[MS1] ScSb5Se3Te6 (Cm), ultrathin sheet, layer count 1 (remark: doubtful): ionization potential = 5.1 eV
[HSE06+D3(BJ)] Zr2SSeTe2 (Pm), ultrathin sheet, layer count 1: ionization potential = 5.1 eV
[r²SCAN+D3(BJ)+SOC] Ga4NP2As (P3m1), (11-20) surface, 5.6 Å film: ionization potential = 5.6 eV
[MS-B86bl] ZrSnS2Se2 (Pmn2_1), ultrathin sheet, 3-layer-thick film: ionization potential = 6.1 eV
[HSE06] Ti2RuNiSb2 (I-42d), (110) surface plane, 10.6 Å thick layer: ionization potential = 4.5 eV
[HSE03] SrCa2Te3 (Immm), (010) surface plane, 9.6 Å thick layer: ionization potential = 4.9 eV
[sX-LDA] LiMgCl2Br (P2_1/m), (010) surface plane, 11.3 Å thick layer: ionization potential = 8.0 eV
[HSE06] ordered In0.2Al0.8Sb (I-4m2), (100) surface plane, 4.4 Å thick layer: ionization potential = 5.4 eV
[r2SCAN] SrMnZrN3 (P2_1/m), (110) surface plane, 9.0 Å thick layer (remark: doubtful): ionization potential = 3.0 eV
[HSEsol] In4GaP3As2 (Imm2), (100) surface, 8.3 Å film: ionization potential = 5.6 eV
[rVV10] Sn2O3 (C2/m), sheet, 1 layer: ionization potential = 5.6 eV
[HISS] CmCl3 (P6_3/m), (0001) surface plane, 10.3 Å thick layer: ionization potential = 8.2 eV
[LDA] ordered AlP0.4As0.6 (C2), (100) surface plane, 4.4 Å thick layer: ionization potential = 4.9 eV
[HSE12] Sr2NiO3Cl, film with its surfaces parallel to the (100) planes, about 8 Å thick, with manganese in place of the outermost nickel: ionization potential = 5.1 eV
[HSE03] BeCd2ZnS4 (R3m), (11-20) surface, 9.6 Å film: ionization potential = 6.4 eV
[HSE06] KHBr2 (I4/mcm), (100) surface plane, 3.6 Å thick layer: ionization potential = 7.6 eV
[PBEsol] ordered MoS1.5Te0.5, W replacing Mo (next to 4 S and 2 Te) in a sheet, 1 out of 12 (remark: doubtful): ionization potential = 6.1 eV
[PBEsol] ordered Mg0.25Hg0.75Te (R3m), (11-20) surface plane, 11.5 Å thick layer: ionization potential = 5.0 eV
[r2SCAN] MnTeMoO6, neutral Mn vacancy in a sheet, 36-atom cell (remark: doubtful): ionization potential = 6.4 eV
[N12-SX] BaTiF6, film with its surfaces parallel to the (11-20) planes, approximately 7 Å thick: ionization potential = 10.9 eV
[HISS+SOC] Fr4OCl2, film with its surfaces parallel to the (100) planes, ≈14-Å-thick layer, indices in the ordered crystal's lattice basis: ionization potential = 3.1 eV
[HISS+SOC] α-Na2UO4, (100) surface plane, 5.7 Å thick layer: ionization potential = 6.9 eV
[LDA+SOC] ordered GaP0.6As0.4 (Imm2), (100) surface plane, 7.8 Å thick layer: ionization potential = 5.4 eV
[PBEsol] ScAgSnS3 (Cmcm), (010) surface plane, 6.8 Å thick layer: ionization potential = 5.3 eV
[HSEsol+SOC] ordered Hf0.75Ti0.25S2 (R-3m), ultrathin sheet, 2-layer-thick film: ionization potential = 6.7 eV
[rev-vdW-DF2] PtGaS (P21), (100) surface, 11.0 Å film: ionization potential = 5.3 eV
[WC] ordered In0.6Ga0.4P (Imm2), (010) surface plane, 10.1 Å thick layer: ionization potential = 5.0 eV
[r²SCAN+D3(BJ)] Al3B2P4As (Cm), (010) surface plane, 5.3 Å thick layer: ionization potential = 5.4 eV
[HISS] Rb4NiO4 (C2/m), (010) surface plane, 12.7 Å thick layer (remark: doubtful: this k-mesh is coarse for a metal): ionization potential = 4.8 eV
[r2SCAN] Na2Tl3Br5 (C2/m), (110) surface, 8.4 Å film: ionization potential = 5.8 eV
[r2SCAN] SnSe (I4/m), (100) surface plane, 11.4 Å thick layer: ionization potential = 5.2 eV; vs experiment: SnSe (orthorhombic (GeS-type, Pnma)): ionisation energy = 4.92 eV ((100) face, XPS secondary cut-off)
[OFR2] Ga2GeS (I-42d), (110) surface plane, 7.9 Å thick layer: ionization potential = 4.9 eV